First-principles data

1. gallium mononitride: B3LYP (remark: without LO-TO splitting) highest optical phonon frequency at Γ 688 cm^-1; vs experiment: highest zone-centre phonon 692 cm⁻¹ (300 K, inelastic x-ray scattering)
2. Mg$_{2}$GeSe$_{4}$ (Pnma): HSE06 computed minimum direct band gap 2.59 eV; vs experiment: band gap 2.02 eV (orthorhombic, single crystal)
3. ZnAl2O4 spinel (Fd-3m), on the r2SCAN structure: r²SCANh computed minimum direct band gap 5.73 eV
4. bismuth tellurium iodide (P3m1): MS2 (remark: without LO-TO splitting) highest optical phonon frequency at Γ 152 cm^-1; vs experiment: highest zone-centre phonon 150 cm⁻¹ (trigonal layered ambient-pressure phase, single crystal, polarised Raman spectroscopy)
5. Pb$_{2}$NbO$_{8}$Se$_{2}$Cl (P2$_{1}$): r²SCANh volume per atom 16.7 Å³ per atom; vs experiment: volume 16.40 Å³/atom (293 K, diffraction)
6. tetragonal iron hemiboride: r²SCAN+D4 formation energy per atom -0.27 eV atom⁻¹; vs experiment: formation enthalpy -71.2 kJ/mol, or -0.246 eV/atom (tetragonal)
7. ZrCuRbS$_{3}$ (Cmcm): vdW-DF-cx unit-cell edge length a 3.726 Å, b-axis lattice constant 14.502 Å, c-axis length 9.720 Å; vs experiment: a = 3.76 Å (single crystal, 293 K, single-crystal X-ray diffraction, on the paper's own axes)
8. spinel MnFe2O4 (Fd-3m): vdW-DF2 unit-cell edge length a 8.599 Å; vs experiment: a = 8.499 Å (jacobsite, spinel, 298 K, X-ray diffraction)